First-principles data

| Crystal | Space group | Case | Functional | Remark | Result | experimental value |
|---|---|---|---|---|---|---|
| Zr$_3$TiO$_8$ | Amm2 | - | GW (G₀W₀@PBE) | - | calculated lowest direct band-gap energy E$_{dir}$ 4.433 eV | - |
| Al$_4$Hf$_3$C$_6$ | R-3m | -2.25% biaxial strain parallel to (0001) | vdW-DF-C09 | - | density of states within about 0.4 eV of the Fermi energy 0.136 states/eV per atom | - |
| Sr$_2$Fe$_2$O$_5$ | P4/mmm | FM ordering | HSE06 hybrid DFT | - | maximum local spin moment 4.168 Bohr magnetons | Sr2Fe2O5 (Pnma): ordered moment 4.5 μB (for Fe, 77 K) |
| ZrTi$_3$S$_8$ | - | sheet | HSE06 hybrid DFT | - | calculated lowest direct band-gap energy E$_{dir}$ 1.044 eV | - |
| IrO$_2$ | P4$_2$/mnm | - | DFT (PBEsol) | - | V/N 10.6 A^3/atom | volume 10.68 Å³/atom (diffraction) |
| Ru$_2$NiGe$_2$Si | P3m1 | pressurized to 6 GPa | DFT (PBEsol) | - | V/N 12.6 A^3/atom | - |
| PdNi$_6$AgIn$_4$ | Pmm2 | +2.25% biaxial strain parallel to (001) | DFT (PBEsol) | - | density of states within about 0.4 eV of the Fermi energy 0.791 states/eV per atom | - |
| ZnTaO$_3$ | Pm-3m | - | DFT (PBE) | without LO-TO splitting | ω$_{max}$(Γ) 520 cm⁻¹ | - |
| InGa$_2$Sb$_3$ | R3 | - | DFT (PBEsol) | - | theoretical density 5.624 g/cc; average nearest-neighbour interatomic distance 2.673 Å; a 7.626 Å; cell parameter along the c axis 21.80 Å; average nearest-neighbor distance at the 4-coordinate Sb site 2.708 Å | - |
| Mn2Cu3 | C2/m | +1% biaxial strain in the (001) plane | DFT-LDA | - | density of states within about 0.2 eV of the Fermi energy 0.795 states/eV per atom; spin polarization near E$_F$ -17.82 %; maximum local spin moment 2.988 Bohr magnetons | - |
| Fe$_3$Ag$_2$Co$_3$Ga$_2$ | P4mm | - | MACE-MPA-0 (machine-learned potential) | - | isotropic shear modulus μ (Hill approximation) 45.20 GPa; polycrystalline Young's modulus (Hill) 120.6 GPa; elastic modulus C$_{11}$ 185.6 GPa; elastic modulus C$_{12}$ 86.35 GPa; elastic modulus C$_{13}$ 102.6 GPa; elastic modulus C$_{33}$ 141.9 GPa | - |
| Ti$_3$Ge$_3$S$_2$O$_2$ | C2 | - | DFT-LDA | - | density of states within about 0.2 eV of the Fermi energy 0.607 states/eV per atom | - |
| RbCuAlN$_2$ | P-4m2 | +1% biaxial strain parallel to (001), zero out-of-plane strain | MACE-MPA-0 (machine-learned potential) | - | energy difference ΔE with respect to the unstrained lattice 1.243 meV per atom; mean biaxial stress (tension positive) 1.145 GPa | - |
| LaAlRu | Imma | - | DFT (PBE) | - | V/N 20.2 A^3/atom | - |
| SrCaTi2O6 | Cmcm | -1.5% biaxial strain in the (010) plane | rigid-ion Morse (force field) | - | energy difference ΔE with respect to the unstrained lattice 4.138 meV per atom; mean biaxial stress (tension positive) -3.792 GPa | - |
| InAlN$_2$ | Cm | - | r2SCAN meta-GGA | - | calculated bandgap 1.50 eV | Al0.5In0.5N (alloy, wurtzite, P63mc): optical gap 2.56 eV (film, sputtered on sapphire, degenerate n-type 10^20-10^21 cm-3, Burstein-Moss shifted) |
| MnFe$_2$CoNi$_8$ | Pmm2 | uniaxial [010] strain of -2.4% | DFT (PBE) | - | maximum first-shell Co–neighbour separation r$_{max}$ 2.560 Å; mean strain normal to the load axis 0.905 % | - |
| NaLiTa$_2$O$_6$ | R3 | uniaxial [0001] strain of +0.75% | DFT (PBE) | - | mean strain normal to the load axis -0.189 % | - |
| BaI2 | P-62m | - | PET-OMAD-S (machine-learned potential) | - | isotropic shear modulus μ (Hill approximation) 9.26 GPa; polycrystalline Young's modulus (Hill) 24.59 GPa; elastic modulus C$_{11}$ 35.97 GPa; elastic modulus C$_{12}$ 20.73 GPa; elastic modulus C$_{13}$ 17.71 GPa; elastic modulus C$_{33}$ 30.30 GPa | - |
| Cd2Zn2S3Se | R3m | -1.5% uniaxial strain along [0001] | r2SCAN meta-GGA | - | mean strain normal to the load axis 0.471 % | - |
| Sn$_3$Ge$_3$P$_8$ | R-3m | - | MACE-MPA-0 (machine-learned potential) | - | isotropic shear modulus μ (Hill approximation) 16.87 GPa; polycrystalline Young's modulus (Hill) 46.77 GPa; elastic modulus C$_{11}$ 98.43 GPa; elastic modulus C$_{12}$ 56.93 GPa; elastic modulus C$_{13}$ 50.44 GPa; elastic modulus C$_{33}$ 105.3 GPa | - |
| half-Heusler ZrNiGe | F-43m | - | DFT (PBEsol) | - | V/N 16.4 A^3/atom | - |
| Na$_3$Au | Fm-3m | - | DFT-LDA | - | calculated bandgap 0.00 eV | - |
| CdAl$_2$HfO$_6$ | P-3m1 | - | PET-MAD-S 1.6 (machine-learned potential) | - | V/N 11.2 A^3/atom | - |
| Hf3ZrNb2N6 | P-3m1 | - | r2SCAN meta-GGA | - | theoretical density 10.92 g/cc; average nearest-neighbour interatomic distance 2.228 Å; a 3.175 Å; cell parameter along the c axis 15.62 Å; average nearest-neighbor distance at the 6-coordinate Zr site 2.324 Å | - |
| AlN | P6$_3$/mmc | uniaxial [11-20] strain of +0.75% | DFT (PBE) | - | calculated bandgap 4.71 eV | unstrained AlN (2H, P63mc): band gap 6.2 eV (300 K) |
| Bi$_3$Te$_2$S | P-3m1 | -2.4% biaxial strain parallel to (0001) | PET-MAD-S 1.6+D3(BJ) (machine-learned potential) | - | energy difference ΔE with respect to the unstrained lattice 6.484 meV per atom; mean biaxial stress (tension positive) -1.383 GPa | - |
| Sc$_2$YN$_3$ | P-3m1 | - | SevenNet-0 (machine-learned potential) | - | isotropic shear modulus μ (Hill approximation) 103.6 GPa; polycrystalline Young's modulus (Hill) 262.8 GPa; elastic modulus C$_{11}$ 323.4 GPa; elastic modulus C$_{12}$ 122.4 GPa; elastic modulus C$_{13}$ 120.0 GPa; elastic modulus C$_{33}$ 327.5 GPa | - |
| CdS | P6$_3$/mmc | - | DFT (PBE) | - | total energy per atom referenced to the wurtzite (B4) structure 176.2 meV per atom | - |
| LiCrS$_2$ | P-3m1 | - | DFT (PBEsol) | not the ground state | maximum local spin moment 2.848 Bohr magnetons | ordered moment 2.26 μB (for Cr, powder neutron diffraction) |
| LiAsCr$_4$O$_8$ | Imm2 | - | DFT (PBE) | doubtful: it includes the strain energy of another functional's geometry | enthalpy of formation -1.80 eV/atom | - |
| InBAsSb | R3m | - | DFT (PBE) | - | V/N 23.8 A^3/atom | - |